Simulation summary

Compound & Symmetry & System & observed & Method & Remark & Top optical phonon [cm⁻¹] \\
\hline
Al2SnTe & I-42d & - & - & DFT (PBEsol) & without LO-TO splitting & 334 \\
CdMg5S4Te2 & P3m1 & - & - & r2SCAN meta-GGA & without LO-TO splitting & 386 \\
TaCuZn2 & P4/mmm & - & - & PET-OMAD-S (machine-learned potential) & without LO-TO splitting & 226 \\
Ti2HfZn3 & P4/mmm & - & - & DFT (PBEsol) & without LO-TO splitting & 247 \\
NaBiS2 & R-3m & same cell size and shape as NaDyS2 & - & MACE-MPA-0 (machine-learned potential) & without LO-TO splitting & 262 \\
TeP2O6F2 & P-3 & - & - & SevenNet-0+D3(BJ) (machine-learned potential) & without LO-TO splitting & 954 \\
Co2RuSi2 & I4/mmm & -1% biaxial strain parallel to (001) & - & PET-OMat-S (machine-learned potential) & without LO-TO splitting & 514 \\
Mg3Cu3S4Te2 & P3m1 & - & - & DFT (PBEsol) & without LO-TO splitting & 400 \\
PtPdIn & C2/m & +5.4% shear strain between [010] and [001] & - & PET-OMAD-S (machine-learned potential) & without LO-TO splitting & 193 \\
La3SbBiAs & C2/c & under 0.5 GPa & - & PET-MAD-S 1.6 (machine-learned potential) & without LO-TO splitting & 140 \\
ZrSn2S3Se3 & P3m1 & - & - & PET-OMAD-S+D3(BJ) (machine-learned potential) & without LO-TO splitting & 333 \\
ZnAl2GeN4 & Pm & - & - & DFT (PBEsol) & without LO-TO splitting & 798 \\
TaRu3Ge2 & P4/mmm & -1.6% [001] uniaxial strain & - & r2SCAN meta-GGA & without LO-TO splitting & 261 \\
TlInZnSiTe4 & I222 & - & - & DFT-LDA & without LO-TO splitting & 332 \\
InGaB2Sb4 & Amm2 & - & - & PET-MAD-S 1.6 (machine-learned potential) & without LO-TO splitting & 524 \\
Rb2BaCd2O4 & C2/m & - & - & DFT (PBEsol) & without LO-TO splitting & 484 \\
Hf3TiSn2 & Fmm2 & - & - & r2SCAN meta-GGA & without LO-TO splitting & 270 \\
Mn2CoGa & F-43m & +3.6% biaxial strain parallel to (001) & - & DFT (PBEsol) & doubtful; without LO-TO splitting & 278 \\
AuAl3P4 & P3m1 & - & - & r2SCAN meta-GGA & without LO-TO splitting & 447 \\
Au2Ni2SnSb & I4mm & - & - & r2SCAN meta-GGA & without LO-TO splitting & 195 \\
MgCuNiAl & F-43m & - & - & DFT (PBEsol) & without LO-TO splitting & 327 \\
gahnite (ZnAl2O4) & - & -2.25% [111] uniaxial strain & unstrained ZnAl2O4 (Fd-3m): highest zone-centre phonon 758 cm⁻¹ (single crystal, Raman) & r2SCAN+D3(BJ) & without LO-TO splitting & 802 \\
TlSnGaF6 & P3 & - & - & rVV10 & without LO-TO splitting & 496 \\
NbMoS3Se & P3m1 & - & - & HSE06+D3(BJ) & without LO-TO splitting & 455 \\